First-principles data

## Ti₄CN₃ [No. 12], +0.75% (001) biaxial strain
GFN1-xTB (tight binding) results
volume: 9 Å³ per atom

## indium(III) fluoride [No. 221]
r2SCAN+SOC results
volume: 18 Å³ per atom
experiment: InF3 (R-3c): volume 15.19 Å³/atom (diffraction)

## monoclinic tungstic oxide [No. 14], uniaxial [001] strain of -0.8%
PBE results
remark: doubtful: the cells may differ in a second way, such as a distortion that only some of them made, so their differences needn't come from the stated change
volume: 14 Å³ per atom
experiment: unstrained WO3 (P21/c): volume 13.22 Å³/atom (diffraction)

## SnGe₃Te₄ [No. 166], +1.6% (10-10) biaxial strain
PBE results
volume: 30 Å³ per atom

## L12 MnPt₃
PBE results
volume: 15 Å³ per atom
experiment: volume 14.83 Å³/atom (diffraction)

## hexagonal close-packed magnesium metal
PW91 results
volume: 23 Å³ per atom
experiment: volume 23.24 Å³/atom (diffraction)

## B1 lead(II) telluride, uniaxial [111] strain of -1.5%
GFN1-xTB (tight binding) results
volume: 30 Å³ per atom
experiment: unstrained PbTe (Fm-3m): volume 33.61 Å³/atom (298 K, diffraction)

## W₆C₅ [No. 12], uniaxial [100] strain of +1.5%
PBE results
volume: 11 Å³ per atom

## 1T-HfSe2 [P-3m1], +1% biaxial strain in the (0001) plane
PET-OMat-S+D3(BJ) (machine-learned potential) results
volume: 25 Å³ per atom

## Ta₂Nb₃N₅ [No. 187], +2.4% (0001) biaxial strain
PBEsol results
volume: 11 Å³ per atom

## In₂NSb [No. 160]
PET-OMat-S (machine-learned potential) results
volume: 23 Å³ per atom

## ThRu2Si2 [I4/mmm]
MS2 results
volume: 17 Å³ per atom

## seifertite (silicon dioxide)
PET-MAD-S 1.6 (machine-learned potential) results
volume: 8 Å³ per atom
experiment: SiO2 (P3221): volume 13.03 Å³/atom (diffraction)

## Sr₂YSbO₆ [No. 225]
PET-OMAD-S (machine-learned potential) results
volume: 14 Å³ per atom

## germanium-III, uniaxial [110] strain of +1.5%
PBE results
volume: 22 Å³ per atom
experiment: unstrained Ge (P43212): volume 20.45 Å³/atom (diffraction)

## Pb₂NiSe₂Te [No. 156]
vdW-DF-cx results
volume: 25 Å³ per atom

## marcasite-type cobalt diantimonide
PBE results
volume: 20 Å³ per atom

## YAgOTe [P3m1]
PBE results
volume: 23 Å³ per atom

## CuC₅N₃H₄S [No. 4]
CHGNet 0.3.0+D3(BJ) (machine-learned potential) results
volume: 11 Å³ per atom
experiment: volume 12.08 Å³/atom (293 K, diffraction)

## CdIn₄As₄S [No. 160]
PBEsol results
volume: 28 Å³ per atom

## cubic CsPbCl3 [Pm-3m]
MACE-MPA-0 (machine-learned potential) results
volume: 38 Å³ per atom
experiment: volume 35.22 Å³/atom (diffraction)

## WMoS₃Se [No. 156]
GFN1-xTB (tight binding) results
volume: 18 Å³ per atom

## Hf₃NbTi₂C₆ [No. 12]
PBE results
volume: 12 Å³ per atom

## ruthenium metal [No. 225]
PBE results
volume: 14 Å³ per atom
experiment: Ru (P63/mmc): volume 13.57 Å³/atom (diffraction)